First-principles data

With PBEsol, we obtain for a two-dimensional (2D) nanosheet of WTe2 (tungsten telluride) (+2% in-plane biaxial strain) a calculated widest gap near the Fermi level of 0.982 eV and a calculated gap between filled and empty levels of 0.982 eV.
With PBE0@PBE, we obtain for the neutral sulfur self-interstitial in monoclinic W2MoS5Te (Cm) (simulation box of 27 atoms) a calculated widest gap near the Fermi level of 2.164 eV and a calculated gap between filled and empty levels of 2.164 eV.
Calculations on the neutral hafnium self-interstitial in trigonal ThHf2O6 (P-31m) (simulation box of 27 atoms) with r2SCAN yield a calculated widest gap near the Fermi level of 3.666 eV and a calculated gap between filled and empty levels of 0.462 eV.
With HSE06@PBE, we obtain for orthorhombic W3MoTe8 (Pmm2) a calculated widest gap near the Fermi level of 1.178 eV and a calculated gap between filled and empty levels of 1.178 eV.
With r2SCAN, we obtain for a sodium dopant on a lithium site in rock-salt lithium fluoride (1 out of 16) a calculated widest gap near the Fermi level of 9.805 eV and a calculated gap between filled and empty levels of 9.805 eV. In experiments on undoped LiF (Fm-3m), the band gap is 13.7 eV (single crystal, optical absorption).
With HSE06, we obtain for Hf substituting for Y (site 2 of 3) in Y3ScO6 (R3) (1 in 9) a calculated widest gap near the Fermi level of 5.500 eV and a calculated gap between filled and empty levels of 0.363 eV.
With HSEsol, we obtain for V substituting for Zn in MgHgZn2Te4 (P-4m2) (1 in 8) (remark: doubtful) a calculated widest gap near the Fermi level of 0.635 eV.
With r2SCANh, we obtain for a neutral fluorine interstitial defect in rhombohedral GaIn3O6 (R3) (simulation box of 40 atoms) a calculated widest gap near the Fermi level of 2.307 eV, a calculated gap between filled and empty levels of 0.000 eV, a net spin moment of the cell of 1 μB and a largest spin moment on one atom of 0.137 μB.
With PBE0, we obtain for a neutral tellurium-site vacancy (site 5 of 5) in monoclinic CsGaTe2 (C2/c) (simulation box of 32 atoms) a calculated widest gap near the Fermi level of 2.308 eV and a calculated gap between filled and empty levels of 2.308 eV.
With HSE03, we obtain for TiSiC2 (R3m) a calculated widest gap near the Fermi level of 1.938 eV and a calculated gap between filled and empty levels of 1.938 eV.
With HSE06@PBE, we obtain for an indium dopant on a lutetium site (4-fold site) in monoclinic GaLuO3 (Cm) (1 out of 6) a calculated widest gap near the Fermi level of 3.880 eV and a calculated gap between filled and empty levels of 3.880 eV.
With PBEsol, we obtain for a zinc dopant on an aluminum site in orthorhombic Ga3AlAs4 (Pmm2) (1 out of 4) a calculated widest gap near the Fermi level of 0.656 eV and a calculated gap between filled and empty levels of 0.000 eV. As measured, Ga0.75Al0.25As (alloy, F-43m) has a band gap of 1.81 eV (film, 300 K, direct, reflectivity).
Calculations on a nitrogen dopant on a sulfur site in cubic Cs4SnS4 (P-43m) (1 out of 16) with PBE yield a calculated widest gap near the Fermi level of 1.218 eV and a calculated gap between filled and empty levels of 0.000 eV.
Calculations on monoclinic Sn3GeO8 (P2) with HSE06 yield a calculated widest gap near the Fermi level of 3.024 eV and a calculated gap between filled and empty levels of 3.024 eV.
Calculations on the neutral oxygen self-interstitial in monoclinic Ti3Se2O4 (C2) (simulation box of 27 atoms) with r2SCAN yield a calculated widest gap near the Fermi level of 1.328 eV and a calculated gap between filled and empty levels of 1.328 eV.
Calculations on triclinic In8O11N (P1) (far configuration) with PBE (remark: doubtful: the cells may differ in a second way, such as a distortion that only some of them made, so their differences needn't come from the stated change) yield a calculated widest gap near the Fermi level of 0.363 eV and a calculated gap between filled and empty levels of 0.363 eV.
Calculations on the neutral germanium self-interstitial in monoclinic GeSi2N4 (Pm) (simulation box of 42 atoms) with HSE06@PBE yield a calculated widest gap near the Fermi level of 2.533 eV and a calculated gap between filled and empty levels of 1.901 eV.
With PBE, we obtain for a neutral aluminum-site vacancy in tetragonal Cu2GaAlS4 (I-4) (simulation box of 32 atoms) a calculated widest gap near the Fermi level of 1.308 eV and a calculated gap between filled and empty levels of 0.000 eV.
With HSE06, we obtain for Sn3SiC4 (P-43m) a calculated widest gap near the Fermi level of 2.387 eV and a calculated gap between filled and empty levels of 2.387 eV.
With mBJ, we obtain for a neutral phosphorus antisite on the indium site in ZB indium(III) phosphide (simulation box of 32 atoms) (remark: doubtful) a calculated widest gap near the Fermi level of 0.895 eV. Measurements on undoped InP (F-43m) find a band gap of 1.35 eV (300 K).
With HSEsol, we obtain for an aluminum dopant on a germanium site (site 2 of 4) in monoclinic Ge2SiN4 (Pm) (1 out of 8) a calculated widest gap near the Fermi level of 3.545 eV and a calculated gap between filled and empty levels of 0.000 eV.
Calculations on a neutral gallium antisite on the indium site in rhombohedral InGaN2 (R3m) (simulation box of 28 atoms) with PBE0@PBE yield a calculated widest gap near the Fermi level of 1.957 eV and a calculated gap between filled and empty levels of 1.957 eV. In the lab, In0.5Ga0.5N (alloy, wurtzite, P63mc) shows a band gap of 1.75 eV (film, 295 K, optical absorption).
Calculations on a neutral aluminum-site vacancy in cubic K2NaAlF6 (dipotassium sodium aluminum hexafluoride) (Fm-3m) (simulation box of 40 atoms) with HSE06@PBE yield a calculated widest gap near the Fermi level of 5.442 eV, a calculated gap between filled and empty levels of 3.853 eV, a net spin moment of the cell of 3 μB and a largest spin moment on one atom of 0.373 μB.
With HSE06@PBE, we obtain for a carbon dopant on a nitrogen site (site 3 of 4) in alpha-trisilicon tetranitride (1 out of 16) a calculated widest gap near the Fermi level of 3.285 eV, a calculated gap between filled and empty levels of 2.014 eV, a net spin moment of the cell of 1 μB and a largest spin moment on one atom of 0.231 μB. When undoped Si3N4 (P31c) is measured, the optical gap is 5.6 eV (powder, diffuse reflectance edge).
Calculations on rhombohedral SnSi7 (R3m) (ε_biaxial = +1%, strain plane (0001)) with PBE (remark: doubtful: the pseudopotential, basis or grid may have caused an error) yield a calculated widest gap near the Fermi level of 0.213 eV.
Calculations on hexagonal La3CuGeSe7 (P63) with HSE06 (remark: doubtful: the step to a band edge, which was taken from another method's bands, may not hold here) yield a calculated widest gap near the Fermi level of 2.153 eV and a calculated gap between filled and empty levels of 2.153 eV. In the lab, La3CuGeSe7 (P63) shows a band gap of 2.0 eV (hexagonal, approximate value).
With HSE06@PBE, we obtain for orthorhombic CaHf2O5 (Cmcm) a calculated widest gap near the Fermi level of 6.551 eV and a calculated gap between filled and empty levels of 6.551 eV.
With HSE06@PBE, we obtain for a neutral selenium-site vacancy (site 5 of 5) in orthorhombic MgCdZn3Se5 (Imm2) (simulation box of 30 atoms) a calculated widest gap near the Fermi level of 2.128 eV and a calculated gap between filled and empty levels of 2.128 eV.
With r2SCAN, we obtain for LaTiNO2 (I212121) a calculated widest gap near the Fermi level of 1.619 eV and a calculated gap between filled and empty levels of 1.619 eV.
With HSE06@PBE, we obtain for P substituting for As in Al2AsSb (Pmn21) (1 in 8) a calculated widest gap near the Fermi level of 1.401 eV and a calculated gap between filled and empty levels of 1.401 eV.
With PBE, we obtain for tetragonal MgPb2O3 (P4mm) a calculated widest gap near the Fermi level of 1.806 eV and a calculated gap between filled and empty levels of 1.806 eV.
Calculations on Sb substituting for Si (site 6 of 6) in SiC (Cm) (1 in 12) with GFN1-xTB (tight binding) yield a calculated widest gap near the Fermi level of 0.682 eV and a calculated gap between filled and empty levels of 0.000 eV. When undoped SiC (4H, P63mc) is measured, the band gap is 3.23 eV (approximate).